Simulation summary

## (0 1 0)-oriented ZrTiNbN3 surface (#15), 9.3 Å film
HSE06 results
calculated band gap: 0.0 eV

## TiIrAu (C2/m), (100) surface, 8.7 Å film
r²SCAN+SOC results
density of states within about 0.2 eV of the Fermi level: 0.871 states/eV per atom

## Ba2Cu4Zn5 (#12), platinum at the copper position (PtCu) (next to 2 Cu and 4 Zn), 8.33% Pt
PBEsol results
density of states within about 0.4 eV of the Fermi level: 0.451 states/eV per atom

## (0 0 1)-oriented BaNiGe surface (#64), 15.4 Å film
PBEsol results
density of states within about 0.2 eV of the Fermi level: 0.903 states/eV per atom

## (11-20)-oriented Co2Pd2Ni surface (#160), 5.2 Å film
EAM (force field) results
surface energy: 1.9 J/m²

## (1 1 0)-oriented LaPdGa4 surface (#63), 8.3 Å film
PBEsol results
mean distance to the nearest neighbour: 2.627 Å
distance between the film's outermost nuclei: 7.167 Å
shortest distance between two atoms: 2.460 Å

## Sc2Zr2O7 (C2/m)
rigid-ion Morse (force field) results
volume: 15 Å³ per atom

## FePdNi (I4mm), (100) surface, 6.5 Å film
HSE06 results
net magnetic moment: 1.5 μB per atom

## (0 0 1)-oriented K2Ag2GeS4 surface (#70), 20.7 Å film
LDA results
remark: doubtful: it includes the strain energy of another functional's geometry
surface energy: 0.3 J/m²

## Sr2Pt4Si3 (#5), neutral antisite platinum on the silicon sublattice (PtSi) (4-fold site), 36-atom cell, from the pure elements
SCAN+rVV10 results
remark: doubtful: it includes the strain energy of another functional's geometry
formation energy: 0.9 eV

## Be2SiCN4 (#82)
r2SCAN results
calculated band gap: 4.2 eV

## PtCu3 (P63/mmc)
HSE06 results
remark: doubtful: it includes the strain energy of another functional's geometry
formation energy: -0.2 eV per atom
expt.: PtCu3 (Pm-3m): formation enthalpy -43.19 kJ/mol (powder, direct synthesis calorimetry)

## (0 1 0)-oriented Cu2GeSeTe2 surface (#44), 12.3 Å film
r2SCAN results
remark: doubtful
density of states within about 0.2 eV of the Fermi level: 0.270 states/eV per atom

## Y2ScGe2 (#127)
LDA results
remark: doubtful: it includes the strain energy of another functional's geometry
formation energy: -0.9 eV per atom

## (1 1 0)-oriented HfTi4C2N3 surface (#107), 6.5 Å film
r2SCAN results
density of states within about 0.2 eV of the Fermi level: 0.267 states/eV per atom

## InAl2PSb2 (#44)
PBEsol results
elastic Debye temperature: 285.6 K

## (11-20)-oriented HgZn4Se2Te3 surface (#160), 8.5 Å film
AM05 results
ionization potential: 5.2 eV

## (1 1 0)-oriented ordered Ge0.75Si0.25 surface (#11), 10.1 Å film, hydrogen-capped
r2SCAN results
ionization potential: 4.7 eV

## MgSn4ZnO6, neutral tin monovacancy (VSn) (site 1 of 4) in a sheet, 36-atom cell
HSE06 results
remark: doubtful
largest spin moment on one atom: 0.117 μB

## (0 1 0)-oriented MnZnF4 surface (#14), 7.2 Å film
SOGGA results
remark: not the ground state
ionization potential: 5.8 eV

## kaliochalcite (KH3Cu2S2O10), gold at the copper position (AuCu), 1 in 4
r²SCAN+D3(BJ) results
remark: doubtful: a missing or small moment may come from starting with too little spin, or none
net spin moment of the cell: 2 μB

## Zr4N5, (100) film, about 11 Å thick, with P for the outermost N
LDA results
density of states within about 0.2 eV of the Fermi level: 0.164 states/eV per atom

## (0 0 1)-oriented CoNi2 surface (#141), 5.2 Å film
BEEF-vdW results
remark: doubtful: it includes the strain energy of another functional's geometry
surface energy: 2.4 J/m²

## Hf3S3Se2Te (P3m1), Bi substituting for Te, 1 in 4
PET-OMat-S (machine-learned potential) results
remark: doubtful: it includes the strain energy of another functional's geometry
substitution energy: 1.3 eV